When CrRu4 (space group R-3m) is calculated with r²SCAN, the ΔEf is 0.07 eV atom⁻¹.
We ran HSE06 on GeTcO4 (space group P21/c) and found that its calculated direct gap Eg^dir is 2.84 eV.
We ran r²SCAN on Al5N4 (space group I-4) and found that its cell volume per atom is 11.5 Å^3/atom.
We ran r2SCAN+rVV10 on Co3Sn3As4 (space group P21/c) and found that its ΔEf is -0.12 eV atom⁻¹.
We ran GW (G0W0 from HSE06) on pyrochlore Bi2Zr2O7 and found that its calculated band-gap energy is 4.51 eV. In experiments on Bi2Zr2O7 (defect fluorite, Fm-3m), the band gap is 2.27 eV (powder, UV-Vis-NIR diffuse reflectance).
When Ni2Fe3AlO8 (space group Imma) is calculated with r2SCAN+U, the magnetic moment per atom is 0.00 Bohr magnetons per atom. When NiFe1.50Al0.50O4 (alloy, Fd-3m) is measured, the saturation moment per atom is 0.141 μB (quenched from 1350 C, extrapolated to 0 K).
We ran r²SCAN on Sr2Y2O5 (space group Pnma) and found that its cell volume per atom is 16.9 Å^3/atom.
We ran HSE06 on S (space group I41/acd) and found that its calculated direct gap Eg^dir is 2.05 eV.
When ZnNiFeInO5 (space group P3m1) is calculated with r2SCAN+U, the magnetic moment per atom is 0.00 Bohr magnetons per atom.
When the (121) surface of LaZn2 (space group Imma) is calculated with r²SCAN, the surface energy σ is 0.95 J m⁻².
We ran r²SCAN on Y2MnCoSi2 (space group P21/m) and found that its ΔEf is -0.66 eV atom⁻¹.
When LuAl3O6 (space group P63/m) is calculated with r²SCAN, the cell volume per atom is 9.6 Å^3/atom.
We ran r²SCAN on AlF3 (space group R3m) and found that its cell volume per atom is 13.2 Å^3/atom. As measured, AlF3 (R-3c) has a volume of 10.92 Å³/atom (diffraction).
When Ag2Zn2O5 (space group Pna21) is calculated with r²SCAN, the calculated direct gap Eg^dir is 1.09 eV.
We ran HSE06 on HfTi2O5 (space group P21/c) and found that its calculated direct gap Eg^dir is 1.30 eV and its volumetric mass density is 6.83 g/cm³.
When Hf2TaC (space group C2221) is calculated with r²SCAN, the volumetric mass density is 13.36 g/cm³, the E_hull (compound itself excluded from the hull) is 131 meV per atom, the atomisation energy per atom is 7.53 eV atom⁻¹ and the D(EF) is 0.34 per eV per atom.
We ran r²SCAN on LiCrN2 (space group I-42d) and found that its ΔEf is -0.58 eV atom⁻¹.
When CuHgO(SO4) (space group C2/c) is calculated with r²SCAN, the cell volume per atom is 12.7 Å^3/atom.
When NbC6 (space group R-3m) (double counting: fixed, bands: pbesol, kelvin: 600) is calculated with PBEsol+DMFT at 600 K with a fixed double counting, the magnetic-ion contribution to the states at the poorer edge of the DMFT gap (0 if there is no gap or a wide band sets it) is 0.00 %.
We ran r2SCAN+rVV10 on TiCu3P2 (space group P4/mmm) (remark: the magnetic order is undecided) and found that its maximum local magnetic moment is 0.38 Bohr magnetons, its volume magnetization μ0M is 0.00 T, its modulus of the electron spin polarization P(EF) is 0.00 % and its energy of the lowest non-ferromagnetic order relative to the ferromagnetic state is -1 meV per magnetic atom.
When Co2Rh4Be3Al2 (space group I4/mmm) is calculated with r²SCAN, the bulk modulus K is 208 GPa.
We ran r²SCAN on fluorite-type CoSi2 and found that its G is 80 GPa and its modulus of elasticity is 211 GPa. In the lab, it shows a Young's modulus of 160 GPa.
When InTiO (space group Cmc21) is calculated with r²SCAN, the volumetric mass density is 6.38 g/cm³, the atomisation energy per atom is 5.13 eV atom⁻¹ and the D(EF) is 0.22 per eV per atom.
When In2NbO3 (space group P21) is calculated with r²SCAN, the volumetric mass density is 6.17 g/cm³, the E_hull (compound itself excluded from the hull) is 45 meV per atom, the atomisation energy per atom is 5.21 eV atom⁻¹ and the D(EF) is 0.14 per eV per atom.
We ran r²SCAN on SrTiNb2N5 (space group Cmcm) and found that its volumetric mass density is 5.45 g/cm³, its E_hull (compound itself excluded from the hull) is 20 meV per atom, its atomisation energy per atom is 6.15 eV atom⁻¹ and its D(EF) is 0.22 per eV per atom.
When Tl5PbSi3 (space group Cmce) is calculated with r²SCAN, the magnetic moment per atom is 0.00 Bohr magnetons per atom.
When Nb2V10Au3Hg (space group Pmmm) is calculated with PBEsol, the calculated band-gap energy is 0.00 eV.
We ran r2SCAN+rVV10 on Al2CS(0001) surface (space group P-3m1) and found that its surface energy σ is 0.13 J m⁻².
When Ag2Zn2SiO5 (space group Pc) is calculated with r²SCAN, the magnetic moment per atom is 0.00 Bohr magnetons per atom.
We ran r²SCAN on AlHf3N5 (space group Pm) and found that its magnetic moment per atom is 0.00 Bohr magnetons per atom.
We ran r2SCAN+U+rVV10 on PbMnZrO5 (space group P3) and found that its ΔEf is -2.43 eV atom⁻¹.
We ran r2SCAN+rVV10 on ordered Bi2Te0.5S2.5 (space group Pmn21) and found that its ΔEf is -0.39 eV atom⁻¹.